Calculated properties

ordered Hf0.6Zr0.4C (space group C2/m, No. 12) ([001] axis strained uniaxially by +1.6%) was studied in r²SCAN, where its theoretical E_gap equals 0.00 eV.
Within WC, the zirconium niobium tantalum silicide ZrNb2TaSi8 (space group C222, No. 21) is found to have a theoretical E_gap of 0.00 eV.
Within GGA-PBEsol, ordered Al0.75In0.25P (space group P-43m, No. 215) (under biaxial strain of +1% in the (001) plane, other dimensions fixed) is found to have a theoretical E_gap of 1.61 eV.
Within PBE+D3, Si2GeP4 (space group P2_1/m, No. 11) (uniaxially strained by +4.5% along [001], zero transverse strain) is found to have a theoretical E_gap of 0.00 eV.
Within revPBE, the scandium gallium oxide Sc3GaO6 (space group R3, No. 146) is found to have a theoretical E_gap of 4.28 eV.
Within HSE06@PBE, the indium aluminum antimonide InAl2Sb3 (space group P3m1, No. 156) is found to have a theoretical E_gap of 1.06 eV.
Within r²SCAN, In2S3 (space group R-3c) is found to have a theoretical E_gap of 0.84 eV. As measured, In2S3 (β, I41/amd) has a band gap of 2.1 eV (indirect).
A sheet of InS was studied in HSE, where its theoretical E_gap equals 2.87 eV.
intermetallic Nb3Mo3CoAg (space group R3, No. 146) (under biaxial strain of +1.5% in the (0001) plane) was studied in GGA-PBE, where its theoretical E_gap equals 0.00 eV.
ordered In0.5Ga0.5Se0.5Te0.5 (space group R3m, No. 160) (under biaxial strain of -3% in the (0001) plane, other dimensions fixed) was studied in PBE+D3(BJ), where its theoretical E_gap equals 0.00 eV.
Within HSE06@PBE, Rb2Mg2SbBi (space group P4mm, No. 99) is found to have a theoretical E_gap of 1.22 eV.
the chromium titanium nitride CrTiN2 (space group P4/mmm, No. 123) ([001] axis strained uniaxially by -2%) was studied in GGA-PBE, where its theoretical E_gap equals 0.00 eV.
SnTe (space group Pm-3m) was studied in GGA-PBEsol, where its theoretical E_gap equals 0.00 eV. In the lab, SnTe (rock salt, Fm-3m) shows a band gap of 0.18 eV.
Within HSE06+D3(BJ), HfZrTi2O8 (space group Pmmm) is found to have a theoretical E_gap of 3.33 eV.
Within GW (G₀W₀@PBE), rock-salt KBr (space group Fm-3m) (at 3 GPa) is found to have a theoretical E_gap of 7.34 eV. Experiment gives KBr (Fm-3m) at ambient pressure a band gap of 7.4 eV.
ordered Hf0.5Ti0.5Mo (space group P2/m, No. 10) (pressurized to 6 GPa) was studied in GGA-PBE, where its theoretical E_gap equals 0.00 eV.
A sheet of ScSbSeTe2 was studied in r²SCAN, where its theoretical E_gap equals 1.22 eV.
Within HSE, a sheet of PtS2 is found to have a theoretical E_gap of 2.65 eV.
Within optB88-vdW, the hafnium tin sulfide HfSnS4 (space group P-3m1, No. 164) is found to have a theoretical E_gap of 0.93 eV.
ordered W0.5Mo0.5S2 (space group P-6m2, No. 187) ([11-20] axis strained uniaxially by +2%) was studied in PBE+D3(BJ), where its theoretical E_gap equals 0.80 eV. Experiment gives unstrained W0.5Mo0.5S2 (alloy, P63/mmc) a band gap of 1.4 eV (photoluminescence at ambient conditions).
the sodium platinum hydride Na2PtH6 (space group Fm-3m, No. 225) (under biaxial strain of +1% in the (001) plane) was studied in HSE06@PBE, where its theoretical E_gap equals 4.40 eV.
Within GGA-PBE, the lanthanum lutetium oxide LaLuO3 (space group P2_1/m, No. 11) is found to have a theoretical E_gap of 3.86 eV. Experimentally, LaLuO3 (perovskite, Pnma) has an optical gap of 5.6 eV.
Within GW (G₀W₀@PBE), ZrO2 (space group P42/nmc) (+3.6% uniaxial strain along [110], other dimensions held) is found to have a theoretical E_gap of 5.11 eV. Measurements on unstrained ZrO2 (tetragonal, P42/nmc) find a band gap of 5.8 eV.
Within GGA-PBE, ordered Ge0.375Si0.625 (space group P3m1, No. 156) (+1.8% [1-100]/[11-20] shear strain) (remark: doubtful: the gap is so narrow that the bands may be crossed or inverted) is found to have a theoretical E_gap of 0.13 eV.
Ga4Sb3Bi (space group P-4m2, No. 115) was studied in PBE0 (remark: doubtful: the k-mesh, or the interpolation on it, may be too coarse), where its theoretical E_gap equals 0.88 eV.
Within GGA-PBEsol, HInO2 (space group Pnnm, No. 58) (using the HGaO2 cell parameters) is found to have a theoretical E_gap of 3.50 eV. In experiments on unstrained HInO2 (phase not stated), the band gap is 3.7 eV.
Within GFN1-xTB (tight binding), rutile TiO2 (space group P42/mnm) (+1.5% biaxial strain in the (100) plane, other dimensions held) is found to have a theoretical E_gap of 1.46 eV. Experiment gives unstrained TiO2 (rutile, P42/mnm) a band gap of 3.0 eV.
Si3GeSn2 (space group Imm2, No. 44) ([010] axis strained uniaxially by +3%) was studied in GGA-PBE, where its theoretical E_gap equals 0.00 eV.
Within HSE06@PBE, SrSnBr4 (space group P4/nmm) is found to have a theoretical E_gap of 3.32 eV.
CoRh2O4 (space group Fd-3m) (+2% biaxial strain in the (001) plane) was studied in r²SCAN, where its theoretical E_gap equals 0.93 eV.
GaPSe4 (space group I-4) (-3.6% biaxial strain in the (001) plane) was studied in revPBE+D3(BJ) (remark: doubtful: it relaxed to a cell whose proportions differ from the given one's by over 8%), where its theoretical E_gap equals 1.03 eV.
B2NP (space group Cm, No. 8) (uniaxially strained by +2.4% along [001], zero transverse strain) was studied in HSE, where its theoretical E_gap equals 0.00 eV.